First-principles data

Mn₅Sn₇ in I4mm, no. 107, (001)-oriented surface by r²SCAN → surface energy γ 0.71 J m⁻²
Li₁₁Pt₂Au₂ in P4/mmm, no. 123 by r²SCAN → formation energy from the elements -0.39 eV per atom
Sr₂SiB₂O₇ in P4̄2₁m, no. 113 by HSE06 → calculated band gap 6.96 eV
ScCrBC in P6₃mc, no. 186 by r²SCAN → bulk modulus B 190 GPa
rock-salt scandium monoselenide in Fm3̄m, no. 225 by PBEsol → lowest principal resistivity ρ_min at 300 K (phonon scattering only) 40.73 uOhm cm, resistivity anisotropy ρ_max/ρ_min 1.00, ρph(77 K) from Ziman's resistivity formula 7.93 uOhm cm, phonon-limited temperature coefficient of resistivity α (300 K) 0.349 % per K, electron momentum relaxation time at 300 K (Drude model) 3.2 fs, ħω_p (PBEsol) 6.11 eV
Hf₂ZrO₃ in P6̄2m, no. 189 by r²SCAN → volume per atom 12.5 Å³/atom
MgZnNBr in Pna21 by TASK → calculated direct–fundamental bandgap difference (TASK) 0.00 eV
Sc₂HfPt₃ in Cmcm, no. 63 by r²SCAN → volume per atom 18.6 Å³/atom
Mg₄FeRh₅ in P4/mmm, no. 123 by r²SCAN → shear modulus 74 GPa, modulus of elasticity 189 GPa
Sn₄O₇ in P2/m, no. 10 by HSE06 → calculated minimum direct band gap 1.94 eV
Rb2Ge2O3 in R-3m by r2SCAN+rVV10 → shear modulus 30 GPa, modulus of elasticity 70 GPa
Ni(ClO₄)Cl in C2/c, no. 15, temperature: 300 by Boltzmann equation in r2SCAN+U → average frequency-normalised phonon broadening at 300 K from r2SCAN+U Boltzmann transport calculations 24.97 %
GeS₂ (germanium disulphide) in P4₂/nmc, no. 137, temperature: 300 by Boltzmann equation in the hybrid HSE06+D3 → average lattice thermal conductivity at 300 K from the Boltzmann transport equation (HSE06) 25.08 W/m-K, smallest eigenvalue of κ_lat (HSE06, phonon BTE, T = 300 K) 1.53 W/m-K, max/min LTC anisotropy at 300 K (DFT-HSE06 + BTE) 24.05, avg. phonon linewidth/frequency (300 K, BTE, HSE06) 0.70 %, HSE06 BTE fraction of phonon thermal conductivity arising from intermode tunneling at 300 K 1.00 %
BaHg2Te3 in P-62m, (10-12) surface by r2SCAN+rVV10 → surface energy γ 0.28 J m⁻²
beta1-Cu3Al in Fm-3m by linear response in r2SCAN → electron-phonon coupling strength 0.30
HgS (mercury(II) sulfide) in Pnma, no. 62 by r²SCAN → formation energy from the elements -0.22 eV per atom; vs observed: HgS (phase not stated): formation enthalpy -58.2 kJ/mol (298 K)
PtSe in P42/m, temperature: 300 by r²SCAN → r2SCAN-BTE phonon thermal conductivity at 300 K, maximised over all directions 18.33 W/m-K, average LTC at 300 K excluding isotope scattering, from r2SCAN Boltzmann transport calculations 17.55 W/m-K, r2SCAN BTE 4ph share of heat-carrying phonon scattering at T = 300 K 12.2 %, thermal-conductivity-weighted median phonon mean free path at 300 K from r2SCAN BTE calculations 205.7 nm, r2SCAN-BTE κl ∥ a at 300 K 18.33 W/m-K, component of the lattice thermal conductivity tensor along b at 300 K (DFT-r2SCAN, BTE) 18.33 W/m-K
WRe₃Ir in Amm2, no. 38, nonmagnetic calculation by r²SCAN → formation energy from the elements -0.06 eV per atom
Ir (iridium) by r²SCAN → calculated band gap 0.00 eV; vs observed: band gap 0 eV (a metal, no gap)
VW₂Se₂S₂ in P1̄, no. 2 by r2SCAN+rVV10 → bulk modulus B 101 GPa
Cu₃AuO₂ in I4₁32, no. 214, (321)-oriented surface by r2SCAN+U (remark: may be polar) → surface energy γ 0.94 J m⁻²
PtHfTiO₆ in P312, no. 149 by r2SCAN+U → calculated density 8.50 g cm⁻³, decomposition energy (negative if stable) 57 meV atom⁻¹
MgSb₂ in I4₁22, no. 98, temperature: 300, bands: hse06, carriers: holes, doping: 19 by phonons at Γ and the response to a field (r2SCAN+rVV10) → static dielectric constant used in AMSET 17.7, effective energy of the polar optical phonons 18 meV
Pr₂GaAl₂Ge in Pmm2, no. 25 by r²SCAN (remark: 4f moments left out) → total magnetic moment per atom 0.00 μB per atom
YAsO4 in P21/c by HSE06 → calculated minimum direct band gap 6.15 eV
La₃In₅O₁₂ in Ia3̄d, no. 230 by HSE06 → total magnetic moment per atom 0.00 μB per atom
Cs₂PdC₂ in P3̄m1, no. 164, temperature: 300 by Boltzmann equation in r2SCAN → average phonon broadening relative to mode frequency at 300 K from the BTE with the r2SCAN functional 4.13 %, off-diagonal share of the lattice thermal conductivity at 300 K from r2SCAN Boltzmann transport 3.96 %
Sn₃GeS₄ in R3, no. 146 by r2SCANh, of the electrons alone, at long wavelengths → refractive index 3.119, birefringence 0.095
Sm2NiTiO6 in P21/c by r2SCAN+U (remark: 4f moments left out) → total magnetic moment per atom 0.00 μB per atom
Ni2Ge3O8 in R-3m by r2SCAN+U → volume per atom 10.8 Å³/atom
Gd₂Ge₂O₇ (gadolinium digermanate) in P1, no. 1 by r²SCAN → volume per atom 13.0 Å³/atom; vs observed: volume 13.02 Å³/atom (diffraction)
Pd₂B in Pnnm, no. 58, (010)-oriented surface by r²SCAN → work function Φ 4.50 eV